According to SevenNet-l3i5 (machine-learned potential), As₂SiO₅ in Cmc2₁ has a volume of 14.2 Å³/atom. At the MACE-MPA-0 (machine-learned potential) level, C₃Si₅ in Amm2 shows a volume of 12.6 Å³/atom. According to PET-MAD-S 1.6 (machine-learned potential), Ta₂Al₃C₄ in P6₃/mmc has a volume of 11.1 Å³/atom. At the TPSS level, HAlO2 in Pmn21 (at 10 GPa) shows a volume of 6.8 Å³/atom. Measurements on HAlO2 (Pmn21) at ambient pressure find a volume of 7.05 Å³/atom (diffraction). According to PBEsol, WTi₂ in I4/mmm has a volume of 16.0 Å³/atom. According to EAM (force field), alpha-zirconium (+1.5% isotropic strain within the (101̄0) plane) has a volume of 23.7 Å³/atom. Experiment gives unstrained Zr (P63/mmc) a volume of 23.28 Å³/atom (diffraction). At the PBE level, TiCuSb in P6₃/mmc shows a volume of 17.0 Å³/atom. At the LDA level, PtTe in R3̄m shows a volume of 22.3 Å³/atom. Experimentally, it has a volume of 22.65 Å³/atom (diffraction).